Au6Ca2Sb [P-3m1], (0001) surface, alternative termination / DFT (r2SCAN) / surface energy σ 0.71 J m⁻²
MgCu2SiTe4 [I-42m] / hybrid DFT (HSE06) / cell volume per atom 28.0 A^3/atom
NaBS2 [R-3c] / the study of doping limits (r²SCAN, against HSE06's band edges) / n-type doping limit (E_CBM − E_F) 1.25 eV
TiNa4O4 [Cmcm] / derived from HSE06, and from the study of self-trapping (r²SCAN, with the carrier's self-interaction removed), with any spin-orbit correction / computed separation of the self-trapped hole level from the CBM (any SOC correction included in the gap) 3.29 eV
Ni5LaSi2 [Immm] / DFT (r2SCAN) / mass density 7.32 g/cm3 / decomposition energy (negative if stable) 59 meV atom⁻¹ / cohesive energy per atom 5.08 eV atom⁻¹ / density of states at the Fermi energy 0.51 per eV per atom
Th5C4F [C2/m], (001) surface / DFT (r2SCAN) / work function Φ 2.43 eV
SrTe2 [Pa-3] / r²SCAN+rVV10 / mass density 4.70 g/cm3 / decomposition energy (negative if stable) 121 meV atom⁻¹ / cohesive energy per atom 3.56 eV atom⁻¹
rocksalt ScN / DFT (r2SCAN) / cell volume per atom 11.4 A^3/atom; vs experimental value: volume = 11.39 Å³/atom (diffraction)
Ag2CdSiSe3S [Cm] / HSE06+D3 / formation energy from the elements -0.44 eV atom⁻¹
HfBaN2 [P4/nmm] / DFT (r2SCAN) (remark: no self-trapped carrier was found) / self-trapped hole (STH) binding energy 0.00 eV
Mo3B [Cmcm] / DFT (r2SCAN) / mass density 9.43 g/cm3 / decomposition energy (negative if stable) 79 meV atom⁻¹ / cohesive energy per atom 5.95 eV atom⁻¹ / density of states at the Fermi energy 0.63 per eV per atom
NaAu31S16 [R-3m] / B3LYP / magnetic moment per atom 0.00 μ_B/atom
Sc2GeTe4 [C2/m] / DFT (r2SCAN) / cell volume per atom 30.1 A^3/atom
Hf3GeO8 [I-42m] / hybrid DFT (HSE06) / min[E_CB2(k) − E_CB1(k)] for k near the CBM (HSE06, up to 5 eV) 0.01 eV
Ga10La3Li [Pmmm] / r²SCAN+rVV10 / magnetic moment per atom 0.00 μ_B/atom
Fe2Lu2P2N [C2/m] / DFT (r2SCAN) / formation energy from the elements -1.03 eV atom⁻¹
Ta3N5 [Cmcm] / DFT (r2SCAN) / high-frequency dielectric constant 9.41 / lowest optical phonon frequency ω_opt(Γ) 87 cm^-1 / highest Γ-point phonon frequency including LO–TO splitting 954 cm^-1
Ga5RuU [P4/mmm] / DFT (r2SCAN) / mass density 9.03 g/cm3 / decomposition energy (negative if stable) -3 meV atom⁻¹ / cohesive energy per atom 4.14 eV atom⁻¹ / density of states at the Fermi energy 0.54 per eV per atom
InCdAgSe3 [C2221] / a fit to the RPA's screening (on r²SCAN's bands) / screening wave vector 1.17 Å⁻¹
Tl2PdAs [R3m] / DFT (r2SCAN) / modulus of elasticity in shear 10 GPa / elastic modulus (E) 28 GPa
TiP-type HfP [P63/mmc], (10-11) surface / DFT (r2SCAN) / surface energy σ 1.66 J m⁻²
AlVO4 [P-1], (01-1) surface / the study of adsorption in HSE06 (starting from r²SCAN's structures) / E_ads of H2O (HSE06) -1.44 eV / E_ads of NH3 (HSE06) -1.58 eV / E_ads(H2O) − E_ads(NH3) (HSE06) 0.14 eV
Th3Y [C2/m] / DFT (r2SCAN) / magnetic moment per atom 0.00 μ_B/atom
Ir12Ce2Si7 [P-6] / DFT (r2SCAN) / mass density 14.54 g/cm3 / decomposition energy (negative if stable) 8 meV atom⁻¹ / cohesive energy per atom 6.89 eV atom⁻¹ / density of states at the Fermi energy 0.25 per eV per atom
TaSb3O8 [Pc], (010) surface / DFT (r2SCAN) / surface energy σ 0.83 J m⁻²
FePdF6 [R-3], (11-20) surface / r²SCAN+U / surface energy σ 0.58 J m⁻²
CrAgSe2 [R3m] / r²SCAN+rVV10 (remark: with most of the surface rearranged) / elongation of the Wulff shape 1.17 / degree of flatness of the equilibrium particle shape 1
L12 FePd3 [Pm-3m], (111) surface / DFT (r2SCAN) / surface energy σ 1.62 J m⁻²
PbSb2Te4 [R-3m] / r²SCAN+rVV10 / bulk modulus 33 GPa
BaSr2As2O8 [R-3m] / hybrid DFT (HSE06) / cell volume per atom 14.5 A^3/atom
TlSr2YCu2O7 [P4/mmm] / DFT (r2SCAN) / maximum local moment m_max 0.49 Bohr magnetons / μ_0M 0.00 T / magnetic energy difference ΔE = E_other − E_FM (lowest-energy other order) -60 meV per magnetic atom
Ti2Rb2O5 [C2/m] / hybrid DFT (HSE06) / cell volume per atom 16.7 A^3/atom